Simulation summary

Cl6 Cr1 Ni2 [Pnnm, #58] / r2SCAN+U+rVV10 / largest altermagnetic splitting 0.17 eV / mean altermagnetic splitting 0.064 eV / lead of the best altermagnetic order over the best other 11.6 meV per magnetic atom
F5 Rb1 Re1 [P4/mmm, #123] / r2SCAN+rVV10 / largest atomic moment 1.41 μB / magnetisation 0.00 T / lead of parallel spins over the best other order -78 meV per magnetic atom
FeCrO4 (iron(II) chromate) [P2/c, #13] / r2SCAN+U / computed band gap 0.53 eV
H1 Mn1 O4 Sn1 [Cc, #9] / r2SCAN+rVV10 / computed band gap 1.00 eV
LiMo3Se3 (lithium molybdenum selenide) [Pcca, #54] / DFT (r2SCAN) / density 5.73 g/cm³ / energy above competing phases 9 meV/atom / cohesive energy 4.45 eV/atom
Fe1 Li1 O4 V1 [Cmcm, #63] / r2SCAN+U / density 3.83 g/cm³ / energy above competing phases 12 meV/atom
Sb5 Ti1 U3 [P6_3/mcm, #193] / DFT (r2SCAN) (remark: the magnetic order is undecided) / largest atomic moment 2.52 μB / magnetisation 0.41 T / size of the spin polarisation at Fermi level 59 % / lead of parallel spins over the best other order 3 meV per magnetic atom
CoO2H [R-3m] / r2SCAN+U / volume 7.6 Å³ per atom; vs observed: CoO2H (P63/mmc): volume 7.77 Å³/atom (diffraction)